tetragonal Tl4SnTe2Se (space group I4cm, #108) by r2SCAN meta-GGA → magnetization M 0.00 μB/atom
monoclinic Rb3BAs2 (space group C2/c, #15) by r²SCAN+rVV10 → crystal density 3.41 g cm⁻³, decomposition energy (negative if stable) -44 meV/atom, E_coh per atom 2.99 eV/atom [measured: density 3.334 g/cm³ (monoclinic, single crystal, X-ray density)]
rock-salt YBi by r2SCAN meta-GGA → electrical resistivity at 300 K 26.6 μΩ-cm [measured: resistivity 20 μΩ cm (single crystal, 300 K, four-probe)]
orthorhombic ThO(CO3) (space group Pmm2, #25) by r²SCAN+rVV10 → lowest optic-mode frequency ω_opt,min 105 cm^-1, max. Gamma-point phonon frequency (incl. LO/TO splitting) 1617 cm^-1, summed width of the hyperbolic frequency windows 711 cm^-1
rhombohedral Na2TiMoO6 (space group R3, #146) by HSE06 hybrid DFT → formation energy -2.36 eV/atom
trigonal Ga3Ge3Mo2Te7 (space group P312, #149) by r²SCAN+rVV10 → magnetization M 0.00 μB/atom
tetragonal LiSn2 (space group P4/mmm, #123) by r2SCAN meta-GGA → average volume per atom 23.0 Å^3/atom
orthorhombic CaPb2Cl6 (space group Immm, #71) by DD-RSH-CAM with spin-orbit coupling → calculated smallest vertical gap relative to the band gap E_g, both from DD-RSH-CAM 0.18 eV
tetragonal BaBr2Cl4 (space group I422, #97) by HSE06 hybrid DFT → calculated minimum direct band gap 3.33 eV
orthorhombic Li4CuCl5 (space group Cmmm, #65) by DD-r²SCANH with spin-orbit coupling → DD-r2SCANH minimum direct gap minus fundamental gap 1.19 eV
tetragonal SrCu4Sn2 (space group I4/mcm, #140) by r2SCAN meta-GGA → crystal density 7.43 g cm⁻³, decomposition energy (negative if stable) 34 meV/atom, E_coh per atom 3.65 eV/atom, DOS at the Fermi level 0.29 per eV per atom
tetragonal Ac2Hg3Ga5 (space group P-4m2, #115) by r2SCAN meta-GGA → magnetization M 0.00 μB/atom
tetragonal BaIn2Po4 (space group I-4, #82) by r²SCAN+rVV10 → formation energy -0.70 eV/atom
cubic RhSbS (space group P213, #198) by r²SCAN+rVV10, averaged at 300 K → average effective mass of holes 0.46 m₀
tetragonal Y2Mo10Rh3 (space group I4/mmm, #139) by GGA-PBEsol → crystal density 9.84 g cm⁻³, DOS at the Fermi level 1.00 per eV per atom
rhombohedral ZnIn2S4 (space group R3m) by HSE06 hybrid DFT → calculated band gap E_g 1.02 eV [measured: band gap 2.86 eV (300 K, direct, allowed, optical)]
monoclinic Zr2HS3Br3 (space group Cm, #8) by HSE06 hybrid DFT → calculated band gap E_g 2.48 eV
Ba3In2WO9 (space group P-3m1) by r2SCAN meta-GGA → average volume per atom 14.5 Å^3/atom
hexagonal ScCuSn (space group P63mc, #186) by GGA-PBEsol → crystal density 6.79 g cm⁻³, DOS at the Fermi level 0.18 per eV per atom
trigonal NaAl2Ge2 (space group P-3m1, #164) by r2SCAN meta-GGA → crystal density 3.35 g cm⁻³, E_coh per atom 3.33 eV/atom, DOS at the Fermi level 0.368 per eV per atom
tetragonal Ba2SrSc2O6 (space group I4/mmm, #139) by HSE06 hybrid DFT → calculated minimum direct band gap 4.03 eV
orthorhombic RhAsS (space group Pca21, #29) by r2SCAN meta-GGA (remark: without LO-TO splitting) → ω_max(Γ) 386 cm^-1
tetragonal SiSe2 (space group I-42d, #122) by HSE06 hybrid DFT → calculated band gap E_g 3.40 eV [measured: SiSe2 (phase not stated): band gap 2.4 eV]
LiBaSn3 (space group Pnma) by r2SCAN meta-GGA → calculated band gap E_g 0.00 eV